First-principles data

## Ra<sub>2</sub>HgGe (Fm-3m, No. 225)
r2SCAN+rVV10 results
cell volume per atom: 36.3 Å³ per atom

## RbPd<sub>4</sub>B<sub>2</sub> (Cmmm, No. 65)
r2SCAN+rVV10 results
cell volume per atom: 18.1 Å³ per atom

## Ti<sub>2</sub>OsPd (Fm-3m, No. 225)
GGA-PBE results
cell volume per atom: 15.3 Å³ per atom

## La<sub>2</sub>NiCrO<sub>6</sub> (P2<sub>1</sub>/c, No. 14)
r2SCAN+U results
cell volume per atom: 11.8 Å³ per atom

## half-Heusler TiPdSn (F-43m)
r²SCAN results
cell volume per atom: 19.6 Å³ per atom

## Mg<sub>2</sub>Ni<sub>6</sub>B (Fm-3m, No. 225)
GGA-PBEsol results
cell volume per atom: 11.1 Å³ per atom

## CsCoO<sub>2</sub> (P2<sub>1</sub>2<sub>1</sub>2<sub>1</sub>, No. 19)
PBE+U results
cell volume per atom: 18.8 Å³ per atom

## ScB<sub>2</sub>CO<sub>6</sub> (P-1, No. 2)
r²SCAN results
cell volume per atom: 11.0 Å³ per atom

## Ce<sub>2</sub>Ir<sub>2</sub>In (P4/mbm, No. 127)
r²SCAN results
cell volume per atom: 21.8 Å³ per atom

## Lu<sub>2</sub>BiO<sub>4</sub>Cl (Cmcm, No. 63)
GGA-PBE results
cell volume per atom: 16.0 Å³ per atom

## LiYTe<sub>2</sub> (I4<sub>1</sub>/amd, No. 141)
r2SCAN+rVV10 results
cell volume per atom: 28.6 Å³ per atom

## Eu<sub>3</sub>SnN (Pm-3m, No. 221)
r²SCAN results
cell volume per atom: 25.4 Å³ per atom

## Rb<sub>2</sub>VCl<sub>6</sub> (I4/mmm, No. 139)
GGA-PBE results
cell volume per atom: 29.5 Å³ per atom

## Ag<sub>2</sub>WO<sub>4</sub> (Cm, No. 8)
HSE results
cell volume per atom: 14.5 Å³ per atom

## AgICl<sub>8</sub> (C2/c, No. 15)
GGA-PBE results
cell volume per atom: 37.8 Å³ per atom

## thiospinel MgTi<sub>2</sub>S<sub>4</sub>
GGA-PBE results
cell volume per atom: 19.8 Å³ per atom

## Pa<sub>3</sub>Fe<sub>2</sub> (R-3, No. 148)
r²SCAN results
cell volume per atom: 18.9 Å³ per atom

## TiVAlN (P-3m1)
r²SCAN results
cell volume per atom: 12.3 Å³ per atom

## CrTi<sub>2</sub>O<sub>5</sub> (Cmcm, No. 63)
r2SCAN+U results
cell volume per atom: 11.4 Å³ per atom
experiment: CrTi2O5 (C2/c): volume = 10.37 Å³/atom (diffraction)

## Co3Ni (P4/mmm)
r²SCAN results
cell volume per atom: 10.9 Å³ per atom

## B2 YAu (Pm-3m, No. 221)
r²SCAN results
cell volume per atom: 23.0 Å³ per atom
experiment: volume = 22.54 Å³/atom (diffraction)

## akaganeite (FeO(OH)) (I4/m, No. 87)
r2SCAN+U results
cell volume per atom: 10.5 Å³ per atom
experiment: FeO(OH) (Cmc21): volume = 9.32 Å³/atom (diffraction)

## Rb<sub>2</sub>O<sub>9</sub> (C2, No. 5)
r²SCAN results
cell volume per atom: 17.8 Å³ per atom

## La<sub>2</sub>SI<sub>2</sub> (P-3m1, No. 164)
GGA-PBE results
cell volume per atom: 37.5 Å³ per atom